compound & symmetry & system & method & remark & result & experimental value \\
\hline
TiNiSi4 & R-3m & uniaxial ε_[11-20] = +1.5%, ε⊥ = 0 & hybrid DFT (HSE06) & - & theoretical electronic band gap 0.00 eV & - \\
CaSnN2 & I-42d & - & DFT (LDA) & - & theoretical electronic band gap 1.26 eV & CaSnN2 (R-3m): band gap = 2.3 eV (UV-vis diffuse reflectance) \\
HfTiAu2 & P4mm & - & DFT (LDA) & - & electronic density of states near the Fermi level (within about 0.2 eV) 0.534 states/eV per atom; mean carrier speed at the Fermi energy 4.323 10⁵ m/s & - \\
Pt2Br5ClI2 & Cm & - & rVV10 & - & mean nearest-neighbor distance dNN(Cl) 2.489 angstrom; mean nearest-neighbor distance dNN(Br) 2.552 angstrom & - \\
Sn3Se4Te2 & C2/m & - & HSE06+D3(BJ) & doubtful: it includes the strain energy of another functional's geometry & E_form -0.23 eV per atom & - \\
PNS & I212121 & - & RPA@r²SCAN & - & E_form -0.13 eV per atom & - \\
La2TlO4F & C2/m & - & DFT (PBEsol) & - & theoretical lowest direct bandgap 1.668 eV & - \\
ScNiF6 & R-3 & at 6 GPa & DFT (r2SCAN) & - & lowest zone-center optical phonon frequency (negative if imaginary) 142.9 cm-1 & - \\